Simulation summary

| crystal | space group | case | method | remark | volume per atom [Å3/atom] | observed |
|---|---|---|---|---|---|---|
| Ge2SnTeS3 | Cm, #8 | - | HSE06 | - | 26 | - |
| zinc-blende CaO | - | - | AFQMC | - | 18 | CaO (Fm-3m): volume 13.97 Å³/atom (293 K, diffraction) |
| SnTeSe4 | C2/m, #12 | - | r2SCAN+D3(BJ) | - | 27 | - |
| Sn2MgFe3 | P6/mmm, #191 | - | HSE06 | doubtful | 19 | - |
| Sn2InPtBa | Imm2, #44 | (001) in-plane biaxial strain of -1.6% | SG4 | - | 26 | - |
| SrCaSn3O8 | Cm | - | rigid-ion Morse (force field) | - | 15 | - |
| ZrSrN2 | R-3m, #166 | (0001) in-plane biaxial strain of +1.2% | MACE-MPA-0 (machine-learned potential) | - | 15 | - |
| Zr4BN3 | Pm-3m, #221 | - | PET-MAD-S 1.6 (machine-learned potential) | - | 13 | - |
| PdNi4 | I4/m | - | PBEsol | - | 11 | - |
| Pt4MgY3Sb4 | P-43m, #215 | - | LDA | - | 22 | - |
| TiAsTe | C2/m, #12 | - | BEEF-vdW | - | 21 | TiAsTe (Immm): volume 20.00 Å³/atom (153 K, diffraction) |
| AlBN2 | Cm, #8 | at 4.5 GPa | optB88-vdW | - | 9 | - |
| Ag2Sb | Fm-3m, #225 | - | SevenNet-l3i5 (machine-learned potential) | - | 24 | - |
| In3AlP3Sb | Pmm2 | +3% biaxial strain in the (100) plane | r2SCAN | - | 28 | - |
| AlW2C | P63/mmc, #194 | - | optB88-vdW | - | 13 | - |
| delafossite ScCuO2 | R-3m | - | r2SCAN | - | 13 | volume 12.75 Å³/atom (diffraction) |
| Ga2In2As3P | R3m, #160 | - | r2SCAN | - | 25 | - |
| ZnTa2O6 | C2/m | - | r2SCAN | - | 12 | ZnTa2O6 (Pbcn): volume 11.32 Å³/atom (diffraction) |
| HgAu2SiTe4 | I-42m, #121 | - | WC | - | 31 | - |
| Sn2S3Se | P-1 | -0.8% biaxial strain in the (100) plane | HSE06+D3(BJ) | - | 23 | - |
| Al3InSb2As2 | Cm, #8 | (010) in-plane biaxial strain of -0.8% | PBEsol | - | 27 | - |
| Al2Co2Ti | I4/mmm, #139 | - | HSE06 | doubtful: it relaxed to a cell whose proportions differ from the given one's by over 8% | 14 | - |
| Al3RhLa3Ge2 | P-62m, #189 | - | PET-MAD-S 1.6 (machine-learned potential) | - | 22 | - |
| LiHfNO | Pmmn | - | SevenNet-l3i5+D3(BJ) (machine-learned potential) | - | 10 | - |